Simulation summary

Within DFT (PBEsol), Si<sub>6</sub>GeC<sub>5</sub> in P31m (shear strain of +4.5% between the [1-100] and [0001] directions) is found to have an E(ε) − E(0) of 8.488 meV atom⁻¹ and a τ<sub>shear</sub> of 5.144 GPa.
Na<sub>2</sub>AgCl<sub>3</sub> in Immm ((001) biaxial strain, ε = -2%) was studied in PBE0, where its V/N equals 21.8 Å³/atom.
Within DFT (PBEsol), CsNa2SbO4 in I-42m (remark: without LO-TO splitting) is found to have an ω<sub>max</sub>(Γ) of 694 1/cm.
Lu10CuAu in I4/mmm was studied in r2SCAN meta-GGA, where its near-Fermi-level density of states (DOS, window half-width ≈ 0.4 eV) equals 1.204 states/eV per atom.
ordered Hg<sub>0.8</sub>Zn<sub>0.2</sub>S<sub>0.8</sub>Te<sub>0.2</sub> in Imm2 was studied in r²SCANh, where its V/N equals 26.1 Å³/atom.
Within r2SCAN meta-GGA, ordered Zn<sub>0.5</sub>Hg<sub>0.5</sub>TiO<sub>3</sub> in R3 ([0001] axis strained uniaxially by -1.2%) is found to have a unit cell dimension a of 5.217 angstrom, a cell parameter along the c axis of 14.17 angstrom, a D<sub>calc</sub> of 6.825 g/cm^3, an average distance from each atom to its closest neighbor of 1.934 angstrom, a shortest Ti–neighbor distance in the first coordination shell of 1.882 angstrom and a first-shell Ti bond distance (max.) of 2.087 angstrom.
NiAs-type NbS in P6<sub>3</sub>/mmc ([1-100] axis strained uniaxially by -2%) was studied in r2SCAN meta-GGA, where its near-Fermi-level density of states (DOS, window half-width ≈ 0.2 eV) equals 0.636 states/eV per atom, its Fermi velocity averaged over the Fermi surface equals 5.447 10⁵ m/s, its E(ε) − E(0) equals 3.132 meV atom⁻¹ and its tension-positive uniaxial stress equals -3.450 GPa.
Within DFT (PBEsol), ordered Mg<sub>0.8</sub>Zn<sub>0.2</sub>O in R-3m (pressure: 12 GPa) is found to have a lowest ω<sub>opt</sub>(Γ) (< 0 if imaginary) of 125.7 1/cm, a direction-averaged lattice contribution to the thermal conductivity at 300 K of 22.45 W/m·K, a lattice thermal conductivity perpendicular to the c axis at 300 K of 27.38 W/m·K, a c-axis component of the lattice thermal conductivity tensor at 300 K of 12.59 W/m·K and a Tr(κ<sub>L</sub>)/3 at 300 K with zero isotopic mass variance of 24.27 W/m·K.
Within r²SCAN+D4, La<sub>2</sub>Ag<sub>2</sub>O<sub>5</sub> in C2/m is found to have a V/N of 15.0 Å³/atom.
SnS in Cmc2<sub>1</sub> (pressure: 1 GPa) was studied in vdW-DF, where its V/N equals 27.7 Å³/atom. Measurements on SnS (Pnma) at ambient pressure find a volume of 24.31 Å³/atom (diffraction).
rutile TiO<sub>2</sub> in P4<sub>2</sub>/mnm was studied in N12-SX, where its V/N equals 10.3 Å³/atom. In experiments on TiO2 (P42/mnm), the volume is 10.39 Å³/atom (diffraction).
Within HSEsol, Zr<sub>2</sub>CN in Pnnm is found to have a calculated electronic band gap of 0.00 eV.
Within r²SCAN-L, Be<sub>3</sub>Zn<sub>3</sub>Se<sub>5</sub>Te in P3m1 is found to have a V/N of 21.0 Å³/atom.
Within DFT-LDA, TiCuSi2 in P4/nmm is found to have a near-Fermi-level density of states (DOS, window half-width ≈ 0.2 eV) of 0.493 states/eV per atom.
Within DFT (PBEsol), Mo<sub>2</sub>WRu<sub>3</sub>Ni<sub>6</sub> in C2/m is found to have a formation enthalpy of -0.04 eV/atom.
Lu2Ti2O7 in C2/m (+3% uniaxial strain along [001], other dimensions held) was studied in DFT (PBEsol), where its calculated minimum direct band gap equals 3.673 eV.
MgHgS2 in R-3m (+1% biaxial strain in the (0001) plane, other dimensions held) was studied in HSE06 hybrid DFT, where its calculated minimum direct band gap equals 3.075 eV.
LiLa<sub>2</sub>NbO<sub>6</sub> in R3 was studied in HSE06 hybrid DFT, where its calculated minimum direct band gap equals 5.236 eV.
Within HSE06 hybrid DFT, SnHgS<sub>2</sub> in P3m1 (under uniaxial strain of +1.5% in the [11-20] direction, other dimensions fixed) is found to have an average distance from each atom to its closest neighbor of 2.836 angstrom, a shortest Sn–neighbor distance in the first coordination shell of 2.557 angstrom and a first-shell Sn bond distance (max.) of 2.577 angstrom.
ordered PbZnS<sub>1.5</sub>Te<sub>0.5</sub> in R3m (lattice fixed to that of Cd<sub>2</sub>Zn<sub>2</sub>S<sub>3</sub>Te) was studied in SCAN0, where its calculated electronic band gap equals 1.47 eV.
Within r²SCAN-L, NbPd<sub>4</sub> in I4/m ((001) biaxial strain, ε = -1%) is found to have a near-Fermi-level density of states (DOS, window half-width ≈ 0.2 eV) of 0.780 states/eV per atom, an E(ε) − E(0) of 1.810 meV atom⁻¹ and a mean in-plane stress (negative in compression) of -1.851 GPa.
Tl<sub>3</sub>VO<sub>4</sub> in Imm2 ([100] axis strained uniaxially by -0.75%) was studied in r2SCAN meta-GGA (remark: without LO-TO splitting), where its ω<sub>max</sub>(Γ) equals 834 1/cm.
Within r2SCAN meta-GGA, Sc3CuAl3Si2 in P-62m is found to have a D<sub>calc</sub> of 3.702 g/cm^3, an average distance from each atom to its closest neighbor of 2.605 angstrom, a unit cell dimension a of 6.633 angstrom, a cell parameter along the c axis of 3.950 angstrom and an average of the 9 shortest interatomic distances from the Cu site of 2.598 angstrom.
TaGaAl2 in I4/mmm was studied in r2SCAN meta-GGA, where its near-Fermi-level density of states (DOS, window half-width ≈ 0.2 eV) equals 0.121 states/eV per atom, its unscreened plasma energy averaged over polarisation directions equals 2.260 eV, its intraband plasma frequency ω<sub>p</sub> (E ∥ ab) equals 2.413 eV, its Drude plasma energy ħω_p along the c axis equals 1.919 eV, its direction-averaged ρλ equals 57.96 10⁻¹⁶ Ω m² and its ρλ perpendicular to the c-axis equals 55.41 10⁻¹⁶ Ω m².
Ta2NiAu in P4mm was studied in HSE06 hybrid DFT, where its near-Fermi-level density of states (DOS, window half-width ≈ 0.2 eV) equals 0.383 states/eV per atom and its Fermi velocity averaged over the Fermi surface equals 4.038 10⁵ m/s.
ZrNb<sub>2</sub>Si<sub>6</sub> in C222 was studied in HSE06 hybrid DFT, where its calculated electronic band gap equals 0.00 eV.
Within SevenNet-0 (machine-learned potential), NiZnGa in Pmmm (remark: without LO-TO splitting) is found to have an ω<sub>max</sub>(Γ) of 293 1/cm.
Within r2SCAN meta-GGA, BaLaIr in P3m1 is found to have a D<sub>calc</sub> of 6.639 g/cm^3, an average distance from each atom to its closest neighbor of 2.920 angstrom, a unit cell dimension a of 4.329 angstrom, a cell parameter along the c axis of 7.220 angstrom and an average of the 3 shortest interatomic distances from the Ba site of 3.129 angstrom.
Within HSE06 hybrid DFT, CsLiZnSe<sub>2</sub> in I-4m2 (lattice fixed to that of CsLiZnS<sub>2</sub>) is found to have a calculated minimum direct band gap of 3.408 eV.
Fe<sub>3</sub>Sn<sub>2</sub>Pb in P-6m2 was studied in r2SCAN meta-GGA, where its magnetization M equals 1.26 μB/atom.
W<sub>5</sub>Mo<sub>4</sub> in I4/mmm (pressure: 5 GPa) was studied in r2SCAN meta-GGA, where its relative volume change equals -1.606 %.
Within r²SCAN+D3(BJ), TaS2H in R3m is found to have a lowest ω<sub>opt</sub>(Γ) (< 0 if imaginary) of 263.8 1/cm.